Simulation summary

Calculations on trigonal Mo2Ru2CAs3 in P3m1, no. 156 with PET-MAD-S 1.6 (machine-learned potential) yield a volume of 14.0 Å³ per atom.

Calculations on Rb2ZrF6 in P-3m1 with DFT-PBE yield a volume of 18.5 Å³ per atom. In the lab, it shows a volume of 17.60 Å³/atom (diffraction).

With DFT-PBEsol, we obtain for SrCaCr2O5 in Pmmm (remark: not the ground state) a volume of 11.8 Å³ per atom.

Calculations on WP2 in P63/mmc with RPBE yield a volume of 17.0 Å³ per atom. When WP2 (Cmc21) is measured, the volume is 14.64 Å³/atom (diffraction).